Relaxed structures from a DFT study of interstitial Cl in LaAlO3 (R-3c)

They can include metastable forms and reference structures, such as a clean host or a free molecule. Learned potentials proposed many of the starting structures, and made any amorphous part.

A periodic cell (Al16ClLa16O48, charge +3), relaxed in HSE06:
81
Lattice="-5.3688 3.0997 8.7405 -5.3688 -3.0997 -8.7405 0 -6.1993 8.7405" pbc="T T T"
La -5.359 -3.103 -5.47
O -5.248 -4.596 -3.333
O -4.107 -2.142 -3.274
O -6.801 -2.361 -3.172
Al -5.415 -3.128 -2.261
La -2.24 -1.287 -1.462
O -3.903 -3.739 -1.151
La -5.38 -6.218 -1.097
O -6.607 -4.049 -1.063
La -8.103 -1.555 -1.092
O -5.428 -1.654 -0.956
Cl -4.03 -2.327 -0.001
O -5.286 -7.675 1.006
O -8.099 -3.051 1.034
O -2.626 -3 0.955
O -4.143 -5.237 1.09
O -4.152 -0.914 1.15
O -6.815 -0.63 1.102
O -1.448 -0.604 1.061
O -6.867 -5.502 1.215
O -9.506 -0.795 1.188
La -5.815 -3.366 1.461
Al -5.371 -6.254 2.202
Al -8.12 -1.504 2.205
Al -2.64 -1.527 2.259
O -3.939 -6.906 3.193
O -1.254 -2.292 3.171
O -6.615 -7.175 3.285
La -2.684 -4.662 3.292
O -9.341 -2.465 3.287
O -3.95 -2.512 3.272
O -6.709 -2.253 3.312
O -2.807 -0.058 3.331
O -8.179 -0.036 3.342
La -5.4 0.01 3.317
La -8.172 -4.697 3.363
O -5.518 -4.732 3.401
Al -5.359 -3.108 4.442
Al -0.013 -3.085 4.371
Al -2.673 1.531 4.368
O -2.537 -6.121 5.338
La -5.371 -6.189 5.447
O -7.975 -6.144 5.385
La -8.025 -1.564 5.42
O -5.245 -1.517 5.396
O -6.715 0.7 5.426
O -9.48 -3.934 5.527
O -4.117 -3.947 5.545
O -6.79 -3.715 5.51
O -1.44 -3.678 5.454
La -2.696 -1.553 5.467
O -4.083 0.91 5.451
Al -2.685 -4.599 6.537
Al -5.304 -0.049 6.534
Al -8.041 -4.644 6.573
O -1.188 -5.35 7.524
O -3.918 -0.758 7.55
O -3.913 -5.617 7.649
O -6.61 -5.404 7.561
La -5.354 -3.1 7.64
O -6.609 -0.923 7.637
O -9.273 -5.564 7.669
O -2.769 -3.177 7.733
O -8.169 -3.133 7.713
O -5.325 1.498 7.704
Al -5.415 -6.12 8.74
Al -8.008 -1.631 8.74
Al -2.735 -1.592 8.713
Al -10.689 -6.161 8.766
La -8.07 -4.654 9.839
O -5.255 -4.619 9.767
La -2.676 -4.634 9.835
O -4.151 -2.188 9.81
La -5.322 0.002 9.832
O -6.814 -2.35 9.918
Al -5.383 -3.108 10.907
O -6.635 -4.038 11.97
O -3.944 -3.819 11.953
O -5.449 -1.609 12.095
Al -8.066 -4.645 13.038
La -5.252 -3.054 14.116

A periodic cell (Al16ClLa16O48, charge +2, net moment 1 μB), relaxed in HSE06:
81
Lattice="-5.3688 3.0997 8.7405 -5.3688 -3.0997 -8.7405 0 -6.1993 8.7405" pbc="T T T"
La -5.253 -3.169 -5.586
Al -5.329 -6.155 -4.316
O -6.478 -1.895 -3.897
O -5.168 -4.603 -3.257
Cl -3.98 -2.158 -3.058
O -6.816 -2.683 -2.785
Al -5.407 -3.358 -1.847
La -5.274 -6.311 -1.083
O -6.657 -4.262 -0.984
La -8.06 -1.526 -1.003
O -4.001 -3.958 -0.943
La -2.501 -1.524 -0.871
O -5.521 -1.765 -0.821
Al -5.324 -0.055 -0.019
O -5.139 -7.708 1.02
O -6.659 -5.506 1.149
O -7.878 -3.049 1.051
O -2.489 -3.029 1.083
O -9.306 -0.769 1.073
O -3.938 -0.768 1.085
O -3.901 -5.328 1.242
La -5.298 -3.08 1.196
O -1.258 -0.664 1.204
O -6.634 -0.612 1.243
Al -5.215 -6.196 2.191
Al -7.979 -1.524 2.206
Al -2.631 -1.509 2.251
O -6.817 -6.843 2.919
O -9.383 -2.373 3.199
O -3.986 -2.383 3.225
O -4.026 -6.989 3.336
O -5.406 -4.651 3.347
La -8.047 -4.577 3.289
La -2.604 -4.595 3.274
O -6.688 -2.309 3.329
La -5.319 0.009 3.279
O -2.788 0.012 3.343
O -1.317 -2.264 3.365
O -8.104 -0.023 3.368
Al -5.315 -3.053 4.373
O -7.939 -6.075 5.303
O -2.431 -6.067 5.271
La -5.373 -5.946 5.447
O -5.214 -1.468 5.395
O -6.571 0.868 5.352
O -3.965 -3.859 5.451
O -9.317 -3.836 5.458
La -7.963 -1.606 5.48
La -2.696 -1.636 5.478
O -6.632 -3.748 5.57
O -1.278 -3.725 5.625
O -3.957 0.955 5.574
Al -8.014 -4.66 6.545
Al -5.318 0.043 6.534
Al -2.639 -4.679 6.554
O -3.993 -5.672 7.478
O -9.369 -5.538 7.533
O -6.723 -0.824 7.509
O -6.687 -5.496 7.623
O -1.316 -5.441 7.692
O -8.074 -3.182 7.737
La -5.343 -3.058 7.664
O -3.999 -0.77 7.677
O -2.863 -3.229 7.783
O -5.416 1.496 7.761
Al -10.663 -6.187 8.747
Al -2.714 -1.581 8.773
Al -7.987 -1.549 8.766
O -5.185 -4.566 9.655
La -7.962 -4.65 9.776
La -2.71 -4.682 9.781
O -6.579 -2.257 9.754
La -5.304 -0.013 9.866
O -3.95 -2.178 9.981
Al -5.322 -3.062 10.884
O -6.693 -3.937 11.751
O -4.105 -3.862 12.016
O -5.453 -1.557 12.11
Al -2.806 -4.56 13.027
Al -7.842 -4.533 12.95
La -5.316 -3.071 14.203

A periodic cell (Al16ClLa16O48, charge +1), relaxed in HSE06:
81
Lattice="-5.3688 3.0997 8.7405 -5.3688 -3.0997 -8.7405 0 -6.1993 8.7405" pbc="T T T"
La -5.271 -3.13 -5.568
O -6.465 -1.89 -3.864
O -5.15 -4.588 -3.296
Cl -3.945 -2.168 -3.022
O -6.796 -2.68 -2.766
Al -5.412 -3.363 -1.855
O -6.756 -4.239 -1.145
La -5.325 -6.275 -1.05
La -8.052 -1.531 -1.015
O -4.072 -4.017 -0.9
O -5.501 -1.773 -0.8
La -2.503 -1.494 -0.842
Al -8.016 -4.689 0.043
Al -5.317 -0.047 -0.007
O -5.205 -7.702 1.017
O -6.55 -5.361 1.045
O -7.891 -3.016 1.018
O -2.506 -3.03 1.071
O -9.295 -0.728 1.073
O -3.91 -0.725 1.09
La -5.321 -3.128 1.193
O -1.239 -0.686 1.219
O -3.841 -5.379 1.291
O -6.615 -0.608 1.265
Al -5.319 -6.193 2.189
Al -7.982 -1.516 2.204
Al -2.634 -1.519 2.255
O -6.864 -6.909 2.992
O -9.395 -2.379 3.166
O -4.014 -2.394 3.198
O -4.069 -7.015 3.346
La -8.009 -4.613 3.269
La -2.607 -4.6 3.273
O -6.708 -2.332 3.333
La -5.306 0.011 3.278
O -5.417 -4.663 3.365
O -1.334 -2.298 3.368
O -8.103 -0.029 3.384
O -2.774 -0.029 3.378
Al -10.69 -3.062 4.418
Al -5.313 -3.054 4.377
O -7.957 -6.066 5.318
O -2.439 -6.063 5.257
O -6.536 0.902 5.324
La -5.376 -5.963 5.438
O -9.292 -3.821 5.438
O -3.949 -3.845 5.443
O -5.221 -1.462 5.385
La -7.97 -1.631 5.461
La -2.684 -1.61 5.488
O -6.61 -3.754 5.591
O -1.255 -3.733 5.643
O -3.926 0.946 5.591
Al -5.321 0.045 6.532
Al -8.019 -4.652 6.55
Al -2.638 -4.684 6.553
O -4.015 -5.669 7.455
O -9.389 -5.515 7.534
O -6.782 -0.791 7.47
O -6.704 -5.513 7.636
O -1.334 -5.472 7.694
O -8.066 -3.181 7.745
La -5.321 -3.058 7.666
O -4.055 -0.811 7.712
O -2.846 -3.255 7.798
O -5.405 1.493 7.766
Al -10.666 -6.186 8.747
Al -7.989 -1.554 8.766
O -5.181 -4.55 9.65
O -6.527 -2.22 9.722
La -7.993 -4.646 9.774
La -2.661 -4.63 9.818
La -5.283 -0.016 9.865
O -3.891 -2.204 10.011
Al -5.317 -3.066 10.881
O -6.73 -3.914 11.717
O -4.134 -3.9 12.035
O -5.443 -1.572 12.111
Al -7.847 -4.53 12.94
Al -2.747 -4.547 12.995
La -5.301 -3.067 14.199

A periodic cell (Al16ClLa16O48, net moment 1 μB), relaxed in HSE06:
81
Lattice="-5.3688 3.0997 8.7405 -5.3688 -3.0997 -8.7405 0 -6.1993 8.7405" pbc="T T T"
La -5.26 -3.196 -5.556
O -6.214 -1.684 -4.168
O -5.198 -4.569 -3.342
Cl -3.935 -2.175 -3.012
O -7.001 -2.661 -2.722
Al -5.524 -3.31 -1.924
O -6.724 -4.326 -1.142
La -5.318 -6.254 -1.044
O -4.097 -3.993 -0.959
La -8.068 -1.517 -1.038
O -5.53 -1.755 -0.81
La -2.501 -1.498 -0.848
Al -8.005 -4.691 0.046
Al -5.324 -0.043 0.017
O -5.223 -7.688 1.01
O -6.513 -5.295 1.037
O -7.896 -3.006 0.997
O -2.523 -3.028 1.052
O -9.3 -0.717 1.094
O -3.923 -0.731 1.118
La -5.317 -3.13 1.171
O -1.253 -0.69 1.209
O -3.856 -5.354 1.262
O -6.621 -0.59 1.274
Al -5.326 -6.183 2.184
Al -7.969 -1.526 2.201
Al -2.631 -1.531 2.258
O -6.97 -6.785 2.871
O -9.38 -2.408 3.17
O -3.999 -2.403 3.211
O -3.994 -7.005 3.268
La -7.997 -4.646 3.277
La -2.627 -4.613 3.27
O -6.696 -2.354 3.318
O -1.318 -2.345 3.322
La -5.281 0.028 3.305
O -5.381 -4.678 3.387
O -8.085 -0.057 3.405
O -2.721 -0.046 3.406
Al -8.011 -7.708 4.345
Al -10.697 -3.083 4.416
Al -5.31 -3.063 4.38
O -2.449 -6.057 5.254
O -7.94 -6.103 5.37
O -5.249 -1.468 5.385
O -6.581 0.893 5.363
La -5.364 -5.968 5.501
O -9.301 -3.825 5.455
O -3.96 -3.84 5.478
La -7.976 -1.627 5.462
La -2.668 -1.586 5.5
O -6.626 -3.755 5.589
O -1.264 -3.728 5.638
O -4.024 0.948 5.561
Al -5.337 0.037 6.54
Al -2.629 -4.678 6.56
Al -8.019 -4.65 6.565
O -3.991 -5.685 7.493
O -6.772 -0.81 7.489
O -9.381 -5.515 7.552
O -6.686 -5.472 7.657
O -1.322 -5.482 7.679
O -8.072 -3.172 7.75
La -5.325 -3.06 7.676
O -4.049 -0.827 7.701
O -2.854 -3.273 7.822
O -5.405 1.48 7.789
Al -10.669 -6.181 8.756
Al -8.011 -1.543 8.751
O -5.173 -4.544 9.661
O -6.542 -2.226 9.748
La -8.004 -4.635 9.802
La -2.67 -4.64 9.833
La -5.279 -0.024 9.869
O -3.896 -2.195 10.011
Al -5.298 -3.081 10.903
O -6.692 -3.948 11.747
O -4.107 -3.926 12.067
O -5.434 -1.6 12.129
Al -7.855 -4.536 12.944
La -5.29 -3.095 14.195

A periodic cell (Al16ClLa16O48, charge -1), relaxed in HSE06:
81
Lattice="-5.3688 3.0997 8.7405 -5.3688 -3.0997 -8.7405 0 -6.1993 8.7405" pbc="T T T"
La -5.265 -3.121 -5.565
Al -7.887 -1.651 -4.212
O -5.996 -1.952 -3.846
O -5.26 -4.581 -3.27
Cl -3.767 -2.296 -2.939
O -7.568 -2.817 -2.676
Al -5.816 -3.07 -2.249
La -5.279 -6.124 -1.072
O -5.672 -1.61 -1.057
O -6.593 -4.162 -1.008
La -8.14 -1.475 -0.989
O -4.021 -3.848 -0.844
La -2.493 -1.488 -0.807
Al -8.009 -4.656 0.012
Al -5.334 -0.019 -0.017
O -6.621 -5.499 1.022
La -5.332 -3.134 1.018
O -5.12 -7.723 1.092
O -7.853 -3.067 1.105
O -2.409 -3.071 1.134
O -3.969 -0.866 1.052
O -9.361 -0.837 1.052
O -3.875 -5.37 1.245
O -6.651 -0.629 1.189
O -1.284 -0.648 1.212
Al -5.309 -6.188 2.198
Al -7.969 -1.52 2.21
Al -2.624 -1.541 2.264
O -6.807 -6.914 3.055
O -9.356 -2.367 3.227
O -3.977 -2.408 3.225
O -8.153 0.056 3.233
La -7.985 -4.717 3.273
O -5.466 -4.62 3.27
La -2.624 -4.63 3.263
La -5.251 0.055 3.303
O -3.956 -6.861 3.373
O -1.303 -2.275 3.359
O -6.673 -2.206 3.38
O -2.751 -0.013 3.359
Al -5.324 -3.09 4.339
Al -10.688 -3.062 4.398
O -6.63 0.666 5.258
O -2.347 -6.137 5.355
O -3.944 -3.974 5.38
O -9.3 -3.909 5.393
O -4.248 1.043 5.405
O -7.85 -6.203 5.484
La -5.33 -6.076 5.455
O -6.628 -3.805 5.534
La -2.709 -1.759 5.464
La -7.934 -1.641 5.459
O -5.187 -1.572 5.481
O -1.243 -3.768 5.611
Al -5.348 0.036 6.522
Al -2.61 -4.703 6.574
Al -7.998 -4.65 6.563
O -3.985 -5.646 7.505
O -6.721 -0.806 7.524
O -9.368 -5.477 7.577
O -8.121 -3.093 7.646
O -6.67 -5.301 7.732
O -2.879 -3.171 7.7
La -5.326 -3.067 7.667
O -5.474 1.564 7.704
O -1.324 -5.356 7.769
O -4.064 -0.709 7.772
Al -7.989 -1.523 8.749
Al -10.683 -6.14 8.754
O -6.578 -2.354 9.707
La -7.982 -4.623 9.799
O -5.103 -4.61 9.75
La -2.624 -4.582 9.901
O -3.929 -2.192 9.942
La -5.269 -0.022 9.878
Al -5.278 -3.076 10.895
O -6.642 -3.93 11.801
O -3.994 -3.76 12.039
O -5.473 -1.531 12.034
Al -7.839 -4.556 12.96
La -5.271 -3.073 14.165

A periodic cell (Al16ClLa16O48, charge +3), relaxed in DD-RSH-CAM with forces of up to 0.18 eV/Å left:
81
Lattice="-5.3688 3.0997 8.7405 -5.3688 -3.0997 -8.7405 0 -6.1993 8.7405" pbc="T T T"
La -5.357 -3.104 -5.472
O -5.258 -4.597 -3.327
O -4.101 -2.156 -3.278
O -6.793 -2.356 -3.175
Al -5.416 -3.129 -2.262
La -2.24 -1.28 -1.463
La -5.38 -6.219 -1.098
O -6.616 -4.038 -1.064
O -3.914 -3.733 -1.136
La -8.1 -1.553 -1.091
O -5.405 -1.655 -0.956
Cl -4.029 -2.325 -0.003
O -5.294 -7.681 1.012
O -8.104 -3.055 1.04
O -2.648 -3.001 0.956
O -4.136 -5.254 1.091
O -4.143 -0.92 1.134
O -6.809 -0.641 1.101
O -1.439 -0.616 1.062
O -6.862 -5.502 1.209
O -9.498 -0.792 1.182
La -5.817 -3.371 1.465
Al -5.37 -6.26 2.203
Al -8.122 -1.504 2.206
Al -2.639 -1.527 2.259
O -3.945 -6.915 3.196
O -1.262 -2.298 3.174
O -6.62 -7.167 3.287
La -2.683 -4.661 3.293
O -3.955 -2.499 3.276
O -9.352 -2.45 3.288
O -6.714 -2.259 3.315
O -2.797 -0.056 3.325
O -8.168 -0.034 3.337
La -5.399 0.01 3.316
La -8.175 -4.696 3.366
O -5.506 -4.732 3.4
Al -5.359 -3.107 4.446
Al -0.014 -3.084 4.372
Al -2.672 1.53 4.368
O -2.55 -6.121 5.34
La -5.371 -6.19 5.447
O -7.984 -6.147 5.388
La -8.026 -1.569 5.421
O -5.257 -1.519 5.402
O -6.71 0.706 5.424
O -9.475 -3.93 5.523
O -4.111 -3.938 5.543
O -6.781 -3.727 5.513
O -1.436 -3.686 5.452
La -2.698 -1.554 5.468
O -4.073 0.896 5.45
Al -2.685 -4.593 6.536
Al -5.302 -0.05 6.533
Al -8.04 -4.644 6.574
O -1.193 -5.35 7.529
O -3.921 -5.598 7.649
O -6.615 -5.411 7.566
La -5.354 -3.097 7.64
O -6.617 -0.91 7.637
O -3.926 -0.761 7.556
O -9.277 -5.552 7.671
O -2.761 -3.171 7.727
O -8.159 -3.128 7.709
O -5.319 1.502 7.698
Al -5.416 -6.119 8.74
Al -8.008 -1.632 8.741
Al -2.738 -1.593 8.711
Al -10.686 -6.159 8.768
La -8.072 -4.655 9.837
O -5.265 -4.624 9.771
La -2.674 -4.636 9.834
O -4.146 -2.201 9.809
La -5.324 -0.001 9.832
O -6.809 -2.343 9.914
Al -5.383 -3.109 10.906
O -6.642 -4.027 11.967
O -3.949 -3.824 11.956
O -5.44 -1.606 12.091
Al -8.066 -4.646 13.034
La -5.251 -3.052 14.114

A periodic cell (Al16ClLa16O48, charge +2, net moment 1 μB), relaxed in DD-RSH-CAM:
81
Lattice="-5.3688 3.0997 8.7405 -5.3688 -3.0997 -8.7405 0 -6.1993 8.7405" pbc="T T T"
La -5.256 -3.163 -5.591
Al -5.33 -6.153 -4.314
O -6.5 -1.904 -3.886
O -5.186 -4.618 -3.24
Cl -3.981 -2.175 -3.068
O -6.809 -2.684 -2.775
Al -5.412 -3.363 -1.837
La -5.273 -6.311 -1.09
O -6.655 -4.251 -0.961
La -8.058 -1.527 -1.002
O -4.006 -3.967 -0.942
La -2.502 -1.521 -0.87
O -5.508 -1.765 -0.82
Al -5.324 -0.058 -0.02
O -5.144 -7.711 1.019
O -7.897 -3.052 1.059
O -2.499 -3.029 1.085
O -9.305 -0.765 1.073
O -3.936 -0.766 1.083
O -6.655 -5.504 1.16
O -3.9 -5.336 1.238
La -5.297 -3.074 1.198
O -1.255 -0.672 1.199
O -6.632 -0.626 1.237
Al -5.205 -6.199 2.193
Al -7.98 -1.522 2.207
Al -2.632 -1.507 2.251
O -6.808 -6.827 2.913
O -9.385 -2.354 3.21
O -3.988 -2.371 3.231
O -4.017 -6.991 3.328
La -8.05 -4.578 3.29
O -5.388 -4.648 3.349
La -2.603 -4.594 3.275
O -6.69 -2.315 3.327
La -5.321 0.008 3.277
O -2.785 0.018 3.331
O -1.319 -2.263 3.366
O -8.089 -0.015 3.358
Al -5.313 -3.053 4.374
O -7.949 -6.076 5.304
O -2.44 -6.07 5.272
O -6.566 0.875 5.349
La -5.376 -5.948 5.443
O -5.224 -1.471 5.398
O -3.966 -3.854 5.455
O -9.314 -3.834 5.459
La -7.962 -1.616 5.48
La -2.693 -1.633 5.478
O -6.63 -3.758 5.566
O -1.279 -3.738 5.616
O -3.956 0.944 5.567
Al -8.016 -4.664 6.545
Al -5.319 0.043 6.532
Al -2.64 -4.679 6.552
O -3.998 -5.661 7.48
O -9.37 -5.533 7.535
O -6.727 -0.815 7.511
O -6.69 -5.502 7.621
O -1.317 -5.444 7.691
O -8.066 -3.182 7.732
La -5.342 -3.061 7.665
O -4.003 -0.773 7.675
O -2.849 -3.225 7.779
O -5.409 1.499 7.755
Al -10.662 -6.187 8.745
Al -7.991 -1.55 8.766
Al -2.722 -1.576 8.766
O -5.194 -4.571 9.661
La -7.96 -4.652 9.777
La -2.71 -4.681 9.783
O -6.579 -2.253 9.755
La -5.305 -0.011 9.868
O -3.949 -2.19 9.97
Al -5.321 -3.062 10.884
O -6.689 -3.921 11.759
O -4.101 -3.862 12.014
O -5.438 -1.548 12.102
Al -7.835 -4.529 12.946
Al -2.81 -4.562 13.029
La -5.318 -3.071 14.203

A periodic cell (Al16ClLa16O48, charge +1), relaxed in DD-RSH-CAM:
81
Lattice="-5.3688 3.0997 8.7405 -5.3688 -3.0997 -8.7405 0 -6.1993 8.7405" pbc="T T T"
La -5.273 -3.127 -5.572
O -6.481 -1.898 -3.85
O -5.167 -4.6 -3.281
Cl -3.944 -2.182 -3.034
O -6.789 -2.678 -2.759
Al -5.415 -3.364 -1.849
O -6.755 -4.224 -1.129
La -5.326 -6.276 -1.047
La -8.053 -1.534 -1.014
O -4.076 -4.023 -0.901
O -5.494 -1.774 -0.799
La -2.503 -1.494 -0.839
Al -8.014 -4.69 0.044
Al -5.318 -0.051 -0.007
O -5.211 -7.706 1.018
O -7.906 -3.017 1.026
O -6.555 -5.361 1.053
O -2.512 -3.031 1.075
O -9.29 -0.719 1.071
O -3.904 -0.719 1.087
La -5.322 -3.127 1.193
O -1.234 -0.693 1.218
O -3.843 -5.382 1.287
O -6.615 -0.618 1.261
Al -5.32 -6.193 2.187
Al -7.983 -1.512 2.206
Al -2.636 -1.518 2.256
O -6.854 -6.911 3.003
O -9.399 -2.362 3.173
O -4.019 -2.384 3.2
O -4.063 -7.016 3.336
La -8.01 -4.619 3.265
La -2.611 -4.6 3.272
O -6.712 -2.335 3.337
La -5.304 0.01 3.275
O -5.41 -4.661 3.367
O -1.34 -2.3 3.372
O -8.091 -0.019 3.372
O -2.77 -0.025 3.37
Al -10.69 -3.061 4.419
Al -5.312 -3.052 4.378
O -7.961 -6.065 5.32
O -2.444 -6.065 5.257
O -6.53 0.907 5.318
La -5.379 -5.966 5.435
O -9.287 -3.817 5.437
O -3.947 -3.843 5.441
O -5.226 -1.462 5.387
La -7.969 -1.64 5.461
La -2.682 -1.611 5.49
O -6.606 -3.761 5.59
O -1.252 -3.745 5.638
O -3.92 0.935 5.584
Al -2.639 -4.684 6.55
Al -5.321 0.046 6.53
Al -8.021 -4.653 6.551
O -4.02 -5.658 7.457
O -9.391 -5.509 7.537
O -6.782 -0.787 7.473
O -6.71 -5.521 7.637
O -1.338 -5.476 7.695
O -8.061 -3.18 7.741
La -5.321 -3.062 7.666
O -4.055 -0.816 7.708
O -2.833 -3.252 7.791
O -5.399 1.494 7.762
Al -10.665 -6.187 8.746
Al -7.994 -1.554 8.765
O -5.191 -4.554 9.653
O -6.529 -2.216 9.723
La -7.989 -4.639 9.774
La -2.66 -4.627 9.823
La -5.282 -0.011 9.865
O -3.895 -2.212 9.998
Al -5.317 -3.066 10.879
O -6.725 -3.901 11.724
O -4.131 -3.899 12.03
O -5.433 -1.566 12.102
Al -7.841 -4.525 12.936
Al -2.746 -4.545 12.991
La -5.297 -3.069 14.201

A periodic cell (Al16ClLa16O48, net moment 1 μB), relaxed in DD-RSH-CAM with forces of up to 0.10 eV/Å left:
81
Lattice="-5.3688 3.0997 8.7405 -5.3688 -3.0997 -8.7405 0 -6.1993 8.7405" pbc="T T T"
La -5.259 -3.202 -5.557
O -6.236 -1.681 -4.169
O -5.211 -4.582 -3.33
Cl -3.938 -2.187 -3.023
O -6.987 -2.663 -2.71
Al -5.529 -3.315 -1.912
O -6.72 -4.32 -1.121
La -5.319 -6.255 -1.043
O -4.099 -4 -0.958
La -8.063 -1.521 -1.042
O -5.518 -1.757 -0.804
La -2.504 -1.498 -0.846
Al -8.002 -4.694 0.05
Al -5.325 -0.046 0.019
O -5.229 -7.691 1.007
O -6.515 -5.294 1.046
O -7.908 -3.009 1.006
O -2.531 -3.028 1.054
O -9.299 -0.712 1.095
O -3.918 -0.724 1.118
La -5.316 -3.13 1.172
O -1.25 -0.696 1.208
O -3.856 -5.36 1.257
O -6.62 -0.601 1.269
Al -5.328 -6.182 2.181
Al -7.967 -1.524 2.201
Al -2.633 -1.53 2.26
O -6.962 -6.781 2.874
O -9.382 -2.393 3.177
O -4.001 -2.393 3.215
O -3.994 -7.009 3.262
La -7.997 -4.649 3.273
La -2.629 -4.612 3.271
O -6.698 -2.357 3.32
O -1.321 -2.344 3.324
La -5.283 0.026 3.305
O -5.371 -4.675 3.387
O -8.074 -0.049 3.394
O -2.721 -0.042 3.399
Al -8.02 -7.705 4.34
Al -10.698 -3.083 4.418
Al -5.307 -3.06 4.38
O -2.457 -6.057 5.253
O -7.949 -6.102 5.369
O -5.257 -1.469 5.388
O -6.576 0.901 5.357
La -5.364 -5.963 5.503
O -9.299 -3.822 5.455
O -3.96 -3.836 5.479
La -7.974 -1.634 5.462
La -2.661 -1.575 5.506
O -6.624 -3.762 5.586
O -1.263 -3.738 5.633
O -4.021 0.938 5.557
Al -5.337 0.038 6.537
Al -8.022 -4.651 6.565
Al -2.628 -4.677 6.558
O -3.996 -5.675 7.496
O -6.773 -0.804 7.491
O -9.381 -5.512 7.552
O -6.689 -5.48 7.654
O -1.324 -5.488 7.678
O -8.066 -3.172 7.745
La -5.321 -3.061 7.678
O -4.05 -0.832 7.699
O -2.841 -3.273 7.818
O -5.401 1.482 7.783
Al -10.667 -6.182 8.753
Al -8.013 -1.543 8.751
O -5.182 -4.548 9.666
O -6.541 -2.221 9.747
La -8.004 -4.633 9.802
La -2.668 -4.638 9.833
La -5.276 -0.023 9.867
O -3.897 -2.205 10.003
Al -5.3 -3.081 10.903
O -6.692 -3.934 11.752
O -4.107 -3.925 12.061
O -5.424 -1.592 12.122
Al -7.851 -4.532 12.939
La -5.29 -3.093 14.194

A periodic cell (Al16ClLa16O48, charge -1), relaxed in DD-RSH-CAM with forces of up to 0.12 eV/Å left:
81
Lattice="-5.3688 3.0997 8.7405 -5.3688 -3.0997 -8.7405 0 -6.1993 8.7405" pbc="T T T"
La -5.262 -3.123 -5.567
Al -7.88 -1.665 -4.196
O -6.006 -1.954 -3.843
O -5.287 -4.584 -3.261
Cl -3.771 -2.312 -2.94
O -7.578 -2.816 -2.677
Al -5.845 -3.061 -2.262
La -5.279 -6.115 -1.074
O -5.674 -1.612 -1.065
O -6.597 -4.143 -1
La -8.144 -1.476 -0.982
O -4.008 -3.871 -0.826
La -2.493 -1.495 -0.804
Al -8.007 -4.654 0.012
Al -5.337 -0.019 -0.019
O -6.613 -5.486 1.021
La -5.329 -3.129 1.011
O -3.963 -0.861 1.049
O -5.128 -7.723 1.09
O -7.866 -3.067 1.112
O -2.408 -3.071 1.141
O -9.355 -0.823 1.052
O -3.866 -5.383 1.248
O -1.283 -0.65 1.213
O -6.649 -0.641 1.182
Al -5.306 -6.186 2.196
Al -7.967 -1.519 2.212
Al -2.622 -1.542 2.266
O -6.802 -6.901 3.053
O -3.976 -2.398 3.233
O -9.36 -2.348 3.237
O -8.138 0.062 3.224
La -7.987 -4.727 3.272
O -5.455 -4.618 3.269
La -2.627 -4.635 3.263
La -5.252 0.055 3.303
O -3.958 -6.872 3.373
O -1.309 -2.278 3.363
O -6.678 -2.216 3.381
O -2.747 -0.008 3.357
Al -5.323 -3.091 4.334
Al -10.691 -3.058 4.397
O -6.627 0.68 5.258
O -2.354 -6.137 5.355
O -3.941 -3.968 5.382
O -9.296 -3.899 5.395
O -4.252 1.035 5.401
O -7.858 -6.208 5.485
La -5.328 -6.073 5.455
O -6.628 -3.815 5.529
La -2.711 -1.765 5.461
La -7.921 -1.646 5.462
O -5.198 -1.575 5.48
O -1.244 -3.775 5.606
Al -5.349 0.037 6.52
Al -7.998 -4.653 6.565
Al -2.607 -4.705 6.574
O -3.989 -5.64 7.507
O -6.715 -0.803 7.528
O -9.369 -5.475 7.578
O -8.109 -3.097 7.644
O -6.676 -5.313 7.73
O -2.867 -3.169 7.696
La -5.323 -3.073 7.668
O -5.469 1.566 7.705
O -1.329 -5.368 7.768
O -4.066 -0.717 7.77
Al -10.684 -6.137 8.753
Al -7.98 -1.528 8.755
O -6.568 -2.346 9.706
La -7.98 -4.618 9.8
O -5.112 -4.614 9.751
La -2.62 -4.576 9.903
O -3.925 -2.201 9.934
La -5.263 -0.017 9.878
Al -5.28 -3.075 10.892
O -6.645 -3.917 11.804
O -4.007 -3.76 12.029
O -5.464 -1.522 12.027
Al -7.836 -4.553 12.958
La -5.268 -3.071 14.161
